Calculated properties

orthorhombic PtNi5Si3 (Amm2), ε_biax = -1.2% in the (001) plane / DFT (PBEsol) / calculated energy band gap: 0.00 eV
trigonal Sn3S5Se (P3m1), uniaxial [0001] strain of -1.5% / PBE+D3(BJ) / avg. transverse strain ε_T: 0.155 %
orthorhombic BaZrPb2Se7 (Imma), external pressure of 4.5 GPa / DFT-LDA / calculated energy band gap: 0.00 eV
tetragonal La3Si2F (P-4m2) / PET-MAD-S 1.6 (machine-learned potential) / E_form: -1.28 eV per atom
trigonal Si3Ge2Sn (P3m1), uniaxial [0001] strain of -1% / DFT (PBE) / volume: 23.7 Å^3/atom
A7 antimony, external pressure of 3 GPa / PET-OMAD-S (machine-learned potential) / volume: 27.9 Å^3/atom; vs measured: Sb (R-3m) at ambient pressure: volume = 29.96 Å³/atom (4 K, diffraction)
orthorhombic ordered NbAs0.5P0.5 (Imm2), uniaxial [010] strain of +3%, laterally clamped / DFT (PBE) / calculated energy band gap: 0.00 eV
ferroelectric lithium tantalate / PET-MAD-S 1.6+D3(BJ) (machine-learned potential) (remark: without LO-TO splitting) / highest phonon wavenumber at q = 0 (without LO–TO splitting): 913 cm^-1
Na (I4/mmm) / WC / calculated energy band gap: 0.00 eV; vs measured: Na (bcc, Im-3m): band gap = 0 eV (a metal, no gap)
tetragonal CoCuAl2 (P4/mmm) / DFT-LDA / E_form: -0.45 eV per atom
orthorhombic PTO (Amm2) / GW (G₀W₀@PBE) / calculated direct band gap: 4.324 eV
anatase TiO2 (I41/amd), -0.75% uniaxial strain along [001] / DFT (PBE) (remark: without LO-TO splitting) / highest phonon wavenumber at q = 0 (without LO–TO splitting): 598 cm^-1; vs measured: unstrained TiO2 (anatase, I41/amd): highest zone-centre phonon = 639 cm⁻¹ (powder, Raman)